First-principles data

| Formula | Symmetry | Case | experimental value | Theory | Remark | Volume per atom [Å^3/atom] |
|---|---|---|---|---|---|---|
| BaPtSi₃ | I4mm, tetragonal | (001) biaxial strain, ε = -4.5% | - | revTPSS | - | 18.2 |
| Lu6Se5 | C2/m | - | - | HSE06 | - | 23.5 |
| Ga6N2P3As | P3m1 | - | - | r2SCAN | - | 17.6 |
| fcc Xe | - | - | - | HSE06+D3 | - | 72.0 |
| U₃Si | I4/mcm, tetragonal | (100) biaxial strain, ε = +0.8% | unstrained U3Si (I4/mcm): volume 19.77 Å³/atom (diffraction) | PET-OMat-S (machine-learned potential) | - | 19.3 |
| C₁₆H₄Cl₄N₄ | P1̄, triclinic | (010) biaxial strain, ε = +1% | unstrained C16H4Cl4N4 (P-1): volume 12.89 Å³/atom (296 K, diffraction) | rVV10 | - | 12.5 |
| YSn₂ | P6/mmm, hexagonal | - | - | PBEsol | - | 25.9 |
| Sn7Ge4Pb | P3m1 | - | - | PET-OMat-S (machine-learned potential) | - | 32.8 |
| MgHf₂Ni₄Al | P3̄m1, trigonal | (101̄0) biaxial strain, ε = -0.5% | - | PBEsol | - | 14.3 |
| NbSn₂ | Fddd, orthorhombic | - | volume 22.12 Å³/atom (diffraction) | r2SCAN | - | 22.5 |
| Co₄Pd₃Ir | Immm, orthorhombic | - | - | PBEsol | - | 12.6 |
| Co₂Ag₂Cu | I4mm, tetragonal | - | - | PET-OMat-S (machine-learned potential) | - | 13.9 |
| C2F3N | P21/c | at 1.5 GPa | - | MACE-MPA-0+D3(BJ) (machine-learned potential) | doubtful: it relaxed to a cell whose proportions differ from the given one's by over 8% | 12.8 |
| CaAuAs | P6̄m2, hexagonal | [11̄00] axis strained uniaxially by +2.4% | - | MS-PBEl | - | 23.4 |
| C₂Cl₄N₃P | Cmcm, orthorhombic | - | - | r2SCAN+D4 | - | 19.4 |
| epsilon-FeSi | - | [110] axis strained uniaxially by +1.5% | - | HSE06 | - | 10.6 |
| LiAlSiGeO₆ | P2, monoclinic | (010) biaxial strain, ε = +1% | - | PBEsol | - | 14.1 |
| C₁₈H₁₂N₄ | P1̄, triclinic | under 1 GPa pressure | C18H12N4 (P-1) at ambient pressure: volume 11.19 Å³/atom (295 K, diffraction) | r2SCAN+D3(BJ) | - | 9.8 |
| ZnCdMnNbO₆ | P1, triclinic | moments aligned ferromagnetically | - | HISS | - | 11.1 |
| C₅H₈Te₃ | C2/c, monoclinic | - | - | r2SCAN+rVV10 | - | 15.0 |
| Sr₄CuAuBi₂ | P4/mmm, tetragonal | - | - | PBEsol+D3(BJ) | - | 28.5 |
| Mn₅MoSi₂ | P4̄m2, tetragonal | - | - | PBEsol | - | 11.4 |
| C₂P₂O₆S₂ | C2/c, monoclinic | under 6 GPa pressure | - | HSE06+D3(BJ) | - | 12.4 |
| U₃Os₂NiAl₃ | P6̄2m, hexagonal | - | - | MACE-MPA-0 (machine-learned potential) | - | 18.1 |